Computed values

Q: What does PBE give for HfNb3O8 in Pmmm (remark: doubtful: it includes the strain energy of another functional's geometry)?
A: The E_form is -2.71 eV atom⁻¹.

Task: estimate the PBE+D3(BJ) result for a two-dimensional crystal of orthorhombic LuLaTe6 in Amm2 (1 layer thick).
Answer: E_form -0.91 eV atom⁻¹

Task: estimate the AM05 result for orthorhombic ordered Al0.5Ga0.5H3 in Imma.
Answer: E_form 0.10 eV atom⁻¹

In experiments on RhO2 (P42/mnm), the formation enthalpy is -245 kJ/mol (extrapolated from measurements at 850 to 1,050 K, at 298 K, from a solid-state electrochemical cell's emf).
Q: What does SevenNet-l3i5 (machine-learned potential) give for tetragonal rhodium dioxide in P4_2/mnm?
A: The E_form is -0.76 eV atom⁻¹.

Task: estimate the PBE result for a two-dimensional crystal of monoclinic TiSnSe4 in P2/m (1 layer thick) (remark: doubtful: it includes the strain energy of another functional's geometry).
Answer: E_form -0.67 eV atom⁻¹

Task: estimate the PBE+rVV10L result for tetragonal Ta2Ti2P3N in I4/mmm (remark: doubtful: it includes the strain energy of another functional's geometry).
Answer: E_form -0.76 eV atom⁻¹

Task: estimate the PET-OMat-S (machine-learned potential) result for hexagonal YTeCl in P6_3mc (remark: doubtful: it relaxed to a cell whose proportions differ from the given one's by over 8%).
Answer: E_form -1.82 eV atom⁻¹

Task: estimate the SevenNet-0 (machine-learned potential) result for a two-dimensional crystal of monoclinic Hf2TiSnS8 in Pm (1 layer thick) (remark: doubtful: it includes the strain energy of another functional's geometry).
Answer: E_form -1.20 eV atom⁻¹

Q: What does PBEsol give for trigonal HfZr2N3 in P-3m1?
A: The E_form is -1.98 eV atom⁻¹.

Task: estimate the rev-vdW-DF2 result for orthorhombic Ru2CoAl3 in Cmmm (remark: doubtful: it includes the strain energy of another functional's geometry).
Answer: E_form -0.62 eV atom⁻¹

Task: estimate the PET-MAD-S 1.6 (machine-learned potential) result for a two-dimensional crystal of monoclinic SnGeBi4Te8 in C2/m (1 layer thick) (remark: doubtful: it includes the strain energy of another functional's geometry).
Answer: E_form -0.23 eV atom⁻¹

Q: What does LDA give for triclinic In2GaSe3 in P1 (remark: doubtful: it includes the strain energy of another functional's geometry)?
A: The E_form is -0.49 eV atom⁻¹.

Q: What does MACE-MPA-0 (machine-learned potential) give for rhombohedral GaScAl2O6 in R3?
A: The E_form is -2.95 eV atom⁻¹.

When HfO2 (phase not stated) is measured, the formation enthalpy is -273.6 kcal/mol (298.15 K, combustion calorimetry).
Q: What does WC give for tetragonal hafnium oxide (remark: doubtful: it includes the strain energy of another functional's geometry)?
A: The E_form is -3.67 eV atom⁻¹.

Q: What does PBE+SOC give for trigonal Sn3SiGe5C9 in P31m (remark: doubtful: it includes the strain energy of another functional's geometry)?
A: The E_form is 0.52 eV atom⁻¹.

Experiment gives NiS (P63/mmc) a formation enthalpy of -92.8 kJ/mol (NiAs type, 298 K).
Q: What does WC give for α-NiS in P63/mmc (remark: doubtful: it includes the strain energy of another functional's geometry)?
A: The E_form is -0.37 eV atom⁻¹.

Task: estimate the LDA result for cubic Y3BiSe4 in Pm-3m (remark: doubtful: it includes the strain energy of another functional's geometry).
Answer: E_form -1.38 eV atom⁻¹

Task: estimate the SevenNet-l3i5 (machine-learned potential) result for hexagonal La2NiSi3 in P-6m2.
Answer: E_form -0.72 eV atom⁻¹

As measured, In2O3 (Ia-3) has a formation enthalpy of -925.8 kJ/mol (298 K, Kubaschewski thermochemical tables).
Q: What does r2SCAN+D3(BJ) give for monoclinic indium oxide in C2/m (remark: doubtful: it includes the strain energy of another functional's geometry)?
A: The E_form is -1.83 eV atom⁻¹.

Task: estimate the PBEsol result for tetragonal Ba2BiNbO6 in I4/m.
Answer: E_form -2.60 eV atom⁻¹

Q: What does PBE+SOC give for orthorhombic BaSrF2Cl2 in Imma (remark: doubtful: it includes the strain energy of another functional's geometry)?
A: The E_form is -3.58 eV atom⁻¹.

Task: estimate the PBEsol result for tetragonal Sc2YN3 in I4/mmm.
Answer: E_form -1.96 eV atom⁻¹

Q: What does PET-MAD-S 1.6 (machine-learned potential) give for cubic LiRhAl2 in Fm-3m?
A: The E_form is -0.74 eV atom⁻¹.

Task: estimate the LDA result for tetragonal TiCoNiSi2 in I-4m2 (remark: doubtful: it includes the strain energy of another functional's geometry).
Answer: E_form -0.65 eV atom⁻¹

Q: What does r2SCAN+D3(BJ)-ATM give for Cd4S3Te in R-3m (remark: doubtful: it includes the strain energy of another functional's geometry)?
A: The E_form is -0.66 eV atom⁻¹.

Task: estimate the PBE result for a sheet of Bi3Sb3Se3Te2S4 (remark: doubtful: it includes the strain energy of another functional's geometry).
Answer: E_form -0.25 eV atom⁻¹

Q: What does PBEsol give for orthorhombic CdHg2Te3 in Imm2?
A: The E_form is -0.22 eV atom⁻¹.

Task: estimate the r²SCAN result for monoclinic BeAlGaO4 in P2_1/m.
Answer: E_form -2.72 eV atom⁻¹

Q: What does PBEsol give for orthorhombic Sc3Hf3FeTe2 in Amm2 (remark: doubtful: it includes the strain energy of another functional's geometry)?
A: The E_form is -0.58 eV atom⁻¹.

Q: What does PBEsol give for monoclinic AuCu3Sn4 in C2/m?
A: The E_form is -0.11 eV atom⁻¹.

Q: What does PBEsol give for monoclinic NaLiCoAlO4 in Cm?
A: The E_form is -2.09 eV atom⁻¹.

Q: What does PBEsol give for tetragonal LaFe2P2 in I4/mmm?
A: The E_form is -1.09 eV atom⁻¹.